CoTe5 in P2/m, at 3 GPa
functional: BEEF-vdW
frequency of the lowest Γ-point optical mode (negative values denote imaginary frequencies): -41.38 cm⁻¹

TiHf3CN3 in P4/mmm, cell parameters taken from Hf3ZrCN3
functional: HSE06 hybrid DFT
calculated band-gap energy: 0.00 eV

ZrTa2N3 in P-62c
functional: PET-OMat-S (machine-learned potential)
bulk modulus B_0: 266 GPa

ZrLiSe2 in P-3m1
functional: r²SCAN+D3(BJ)
near-Fermi-level density of states (DOS, window half-width ≈ 0.2 eV): 0.390 states/eV per atom
average band velocity magnitude at E_F: 5.379 10⁵ m/s

SnTiBa2Se6 in Fm-3m
functional: GGA-PBEsol
volume per atom: 27.2 Å^3/atom

Au2Pd3Zr in Cmmm
functional: HSE06 hybrid DFT
volume per atom: 16.5 Å^3/atom

Al2InN3 in Cmc2_1
functional: DFT-LDA
enthalpy of formation: -1.19 eV/atom

TiCaO3 in R-3
functional: DFT-LDA
volume per atom: 11.6 Å^3/atom
expt.: TiCaO3 (Pnma): volume 11.18 Å³/atom (diffraction)

Sn3FeRe2 in Cmmm
functional: GGA-PBEsol
D_calc: 11.28 g/cm3
avg. NN distance r_NN: 2.689 angstrom
length of lattice vector a: 5.338 angstrom
cell length b: 9.511 angstrom
c-axis length: 4.550 angstrom
Re-site bond length averaged over the 10 nearest neighbours: 2.735 angstrom

Ti4N5 in I4/m
functional: TM
near-Fermi-level density of states (DOS, window half-width ≈ 0.2 eV): 0.221 states/eV per atom

AlMoNbTi in P4mm
functional: vdW-DF3-opt1
near-Fermi-level density of states (DOS, window half-width ≈ 0.2 eV): 0.472 states/eV per atom
average band velocity magnitude at E_F: 3.123 10⁵ m/s

Al5In2As7 in R3m
functional: GGA-PBEsol
enthalpy of formation: -0.35 eV/atom

InBaGeH in P3m1
functional: HSE06 hybrid DFT
volume per atom: 23.9 Å^3/atom

AlCa in Cmcm
functional: GGA-PBEsol
transverse wave speed c_T in a polycrystalline solid: 3.495 km/s
elastic Debye temperature θ_D: 388.2 K

VWTa2C4 in Pmm2
functional: r2SCAN meta-GGA
volume per atom: 10.7 Å^3/atom

Cu2LaMg in Fm-3m, under biaxial strain of +3.6% in the (111) plane, other dimensions fixed
functional: HSE06 hybrid DFT
calculated band-gap energy: 0.00 eV

GaBP2 in P3m1
functional: SOGGA11
volume per atom: 15.6 Å^3/atom

Sc3ZrSn2 in P-4m2
functional: r2SCAN meta-GGA
volume per atom: 23.7 Å^3/atom

PbSn2ZnTe4 in C2/m
functional: PET-MAD-S 1.6 (machine-learned potential)
enthalpy of formation: -0.31 eV/atom

Sr2RuGa in R3m, at 1.5 GPa
functional: OFR2
near-Fermi-level density of states (DOS, window half-width ≈ 0.2 eV): 0.850 states/eV per atom
average band velocity magnitude at E_F: 3.384 10⁵ m/s

In4HgAs4Se in R3m
functional: GGA-PBEsol
enthalpy of formation: -0.20 eV/atom

Mo2WSTe3Se2 in Cm
functional: rev-vdW-DF2
orientationally averaged effective hole mass (harmonic average): 1.268 m₀

Hg3BeS4 in P-43m
functional: GGA-PBEsol
enthalpy of formation: -0.36 eV/atom

CoNiCuSn2 in P3m1, on the lattice of CoNiCuAl2
functional: HSE06 hybrid DFT
remark: without LO-TO splitting
top zone-centre optical mode: 366 cm⁻¹